First-principles data

NdOI [P4/nmm, no. 129], at 2 GPa by PBE+D3(BJ) → lattice parameter along the a axis 4.023 angstrom, lattice parameter c 8.466 angstrom, crystal density 6.959 g/cm³, mean nearest-neighbor separation 2.660 angstrom, shortest O–neighbor distance in the first coordination shell 2.313 angstrom, longest O bond length in the first coordination shell 2.313 angstrom [lab value: NdOI (PbFCl type, P4/nmm) at ambient pressure: a = 4.056, c = 9.183 Å]
alpha-SnO [P4/nmm] by PBE+D3(BJ) → lattice parameter along the a axis 3.838 angstrom, lattice parameter c 4.748 angstrom, crystal density 6.396 g/cm³, mean nearest-neighbor separation 2.243 angstrom, shortest O–neighbor distance in the first coordination shell 2.243 angstrom, longest O bond length in the first coordination shell 2.243 angstrom [lab value: a = 3.803, c = 4.838 Å (black, litharge type), density 6.446 g/cm³ (tetragonal, 273 K)]
GeBi₃SbTe₇ [P3m1, no. 156] by rVV10 → lattice parameter along the a axis 4.438 angstrom, lattice parameter c 24.17 angstrom, crystal density 6.906 g/cm³, mean nearest-neighbor separation 3.110 angstrom
W₆Cr₇ [R3̄m, no. 166], -0.75% biaxial strain in the (0001) plane by DFT (PBE) → lattice parameter along the a axis 4.785 angstrom, lattice parameter c 26.81 angstrom, crystal density 13.75 g/cm³, mean nearest-neighbor separation 2.525 angstrom, shortest Cr–neighbor distance in the first coordination shell 2.374 angstrom, longest Cr bond length in the first coordination shell 2.859 angstrom
Al₃GaO₆ [R3̄, no. 148], +1% biaxial strain in the (0001) plane by DFT (PBEsol) → lattice parameter along the a axis 4.879 angstrom, lattice parameter c 26.14 angstrom, crystal density 4.561 g/cm³, mean nearest-neighbor separation 1.880 angstrom, shortest Al–neighbor distance in the first coordination shell 1.863 angstrom, longest Al bond length in the first coordination shell 2.000 angstrom
orthorhombic Ag2SO4 [Fddd], -3% biaxial strain in the (100) plane by DFT (r2SCAN) → lattice parameter along the a axis 5.860 angstrom, unit cell dimension b 10.64 angstrom, lattice parameter c 12.14 angstrom, crystal density 5.469 g/cm³, mean nearest-neighbor separation 1.713 angstrom, shortest S–neighbor distance in the first coordination shell 1.482 angstrom [lab value: Ag2SO4 (oF56, Fddd): a = 5.82 Å (on the paper's own axes); unstrained Ag2SO4 (Fddd): density 5.5 g/cm³]
Sn2Ge2SSe3 [Pm], +1.5% biaxial strain in the (001) plane by r2SCAN+rVV10 → lattice parameter along the a axis 9.207 angstrom, unit cell dimension b 3.975 angstrom, lattice parameter c 11.07 angstrom, crystal density 5.340 g/cm³, mean nearest-neighbor separation 2.585 angstrom, shortest Ge–neighbor distance in the first coordination shell 2.414 angstrom
CoNiF4 [Cmmm], +2.4% biaxial strain in the (001) plane by DFT (PBE) → lattice parameter along the a axis 6.848 angstrom, unit cell dimension b 6.853 angstrom, lattice parameter c 3.086 angstrom, crystal density 4.440 g/cm³, mean nearest-neighbor separation 2.051 angstrom, shortest Ni–neighbor distance in the first coordination shell 2.044 angstrom
YScSi₂O₇ [C2, no. 5] by DFT (r2SCAN) → lattice parameter along the a axis 6.716 angstrom, unit cell dimension b 8.678 angstrom, lattice parameter c 4.684 angstrom, crystal density 3.752 g/cm³, mean nearest-neighbor separation 1.724 angstrom, β (conventional cell) 101.6 deg
t-BaSnF₄, -1.6% biaxial strain in the (001) plane by PBE+D3(BJ) → lattice parameter along the a axis 4.325 angstrom, lattice parameter c 11.10 angstrom, crystal density 5.314 g/cm³, mean nearest-neighbor separation 2.339 angstrom, shortest Sn–neighbor distance in the first coordination shell 2.112 angstrom, longest Sn bond length in the first coordination shell 2.263 angstrom [lab value: unstrained BaSnF4 (tetragonal ordered fluorite-type, P4/nmm): a = 4.354 Å (powder, diffraction); unstrained BaSnF4 (tetragonal, P4/nmm): density 5.15 g/cm³ (X-ray density)]
gray antimony (Sb) by DFT (PBE) → lattice parameter along the a axis 4.377 angstrom, lattice parameter c 11.49 angstrom, crystal density 6.363 g/cm³, mean nearest-neighbor separation 2.954 angstrom, shortest Sb–neighbor distance in the first coordination shell 2.954 angstrom, longest Sb bond length in the first coordination shell 3.417 angstrom [lab value: a = 4.3, c = 11.252 Å (A7, alpha-arsenic type), density 6.697 g/cm³ (α (rhombohedral), 299 K)]
MgZnO2 [Cm], +1.5% uniaxial strain along [100] by DFT (PBE) → lattice parameter along the a axis 12.05 angstrom, unit cell dimension b 3.289 angstrom, lattice parameter c 5.676 angstrom, crystal density 4.095 g/cm³, mean nearest-neighbor separation 1.991 angstrom, shortest O–neighbor distance in the first coordination shell 1.984 angstrom
Cu₃AsSe₄ [I4̄2m, no. 121], +1% biaxial strain in the (001) plane by DFT (r2SCAN) → lattice parameter along the a axis 5.621 angstrom, lattice parameter c 10.92 angstrom, crystal density 5.598 g/cm³, mean nearest-neighbor separation 2.398 angstrom, shortest Cu–neighbor distance in the first coordination shell 2.386 angstrom, longest Cu bond length in the first coordination shell 2.415 angstrom [lab value: unstrained Cu3AsSe4 (I-42m): density 5.61 g/cm³; unstrained Cu3AsSe4 (tetragonal, sphalerite-like, I-42m): a = 5.57, c = 10.957 Å]
SrTiO₃ [Imma, no. 74], -0.8% biaxial strain in the (001) plane by DFT (PBE) → lattice parameter along the a axis 5.525 angstrom, unit cell dimension b 7.806 angstrom, lattice parameter c 5.608 angstrom, crystal density 5.039 g/cm³, mean nearest-neighbor separation 2.097 angstrom, shortest Ti–neighbor distance in the first coordination shell 1.960 angstrom [lab value: unstrained SrTiO3 (Pm-3m): density 5110 kg/m³ (298 K)]
Pb10S9Se [C2/m], +3% uniaxial strain along [001] by DFT (r2SCAN) → lattice parameter along the a axis 30.24 angstrom, unit cell dimension b 4.169 angstrom, lattice parameter c 8.729 angstrom, crystal density 7.439 g/cm³, mean nearest-neighbor separation 2.973 angstrom, shortest S–neighbor distance in the first coordination shell 2.966 angstrom
cubic CsPbF₃ [Pm3̄m, no. 221], -1% uniaxial strain along [111] by DFT-LDA → lattice parameter along the a axis 4.715 angstrom, crystal density 6.292 g/cm³, mean nearest-neighbor separation 2.550 angstrom, shortest F–neighbor distance in the first coordination shell 2.357 angstrom, longest F bond length in the first coordination shell 2.357 angstrom, avg. transverse strain εT 0.414 % [lab value: unstrained CsPbF3 (Pm-3m): a = 4.8 Å, density 6 g/cm³]
TaNbW₂C₄ [P2/m, no. 10], -1% biaxial strain in the (100) plane by DFT (r2SCAN) → lattice parameter along the a axis 5.440 angstrom, unit cell dimension b 3.097 angstrom, lattice parameter c 5.360 angstrom, crystal density 13.42 g/cm³, mean nearest-neighbor separation 2.190 angstrom, shortest W–neighbor distance in the first coordination shell 2.180 angstrom
Si4C [C2/m], at 6 GPa by DFT (PBEsol) → lattice parameter along the a axis 11.56 angstrom, unit cell dimension b 3.514 angstrom, lattice parameter c 8.600 angstrom, crystal density 2.705 g/cm³, mean nearest-neighbor separation 2.036 angstrom, shortest C–neighbor distance in the first coordination shell 1.868 angstrom
MoSeS [P6̄m2, no. 187] by PBE+D3(BJ) → lattice parameter along the a axis 3.212 angstrom, lattice parameter c 24.84 angstrom, crystal density 6.194 g/cm³, mean nearest-neighbor separation 2.454 angstrom
MnB₄ [Immm, no. 71], spins ferromagnetic by DFT-LDA → lattice parameter along the a axis 2.905 angstrom, unit cell dimension b 4.555 angstrom, lattice parameter c 5.302 angstrom, crystal density 4.646 g/cm³, mean nearest-neighbor separation 1.758 angstrom [lab value: MnB4 (monoclinic): density 4.45 g/cm³ (theoretical density)]
Zn₂SeTe [R3̄m, no. 166] by DFT (PBE) → lattice parameter along the a axis 3.896 angstrom, lattice parameter c 19.65 angstrom, crystal density 6.504 g/cm³, mean nearest-neighbor separation 2.745 angstrom
Ni3Sn4 [C2/m], at 1.5 GPa by DFT (PBE) → lattice parameter along the a axis 12.25 angstrom, unit cell dimension b 4.079 angstrom, lattice parameter c 5.250 angstrom, crystal density 8.541 g/cm³, mean nearest-neighbor separation 2.600 angstrom, shortest Ni–neighbor distance in the first coordination shell 2.544 angstrom [lab value: Ni3Sn4 (C2/m): a = 12.214, b = 4.06, c = 5.219 Å (diffraction, on the paper's own axes); Ni3Sn4 (C2/m) at ambient pressure: density 8.65 g/cm³ (298 K)]
Mo4AlSe8 [F-43m], started as F-43m by DFT (PBE) → lattice parameter along the a axis 10.28 angstrom, crystal density 6.376 g/cm³, mean nearest-neighbor separation 2.455 angstrom, minimum pair distance r_min around Mo sites 2.475 angstrom
Sb2Se3 [Pnma] by PBE+D3(BJ) → lattice parameter along the a axis 11.68 angstrom, unit cell dimension b 3.987 angstrom, lattice parameter c 11.32 angstrom, crystal density 6.052 g/cm³, mean nearest-neighbor separation 2.691 angstrom, shortest Sb–neighbor distance in the first coordination shell 2.640 angstrom [lab value: a = 11.788, b = 3.979, c = 11.635 Å (300 K, powder XRD, on the paper's own axes), density 5.81 g/cm³ (orthorhombic)]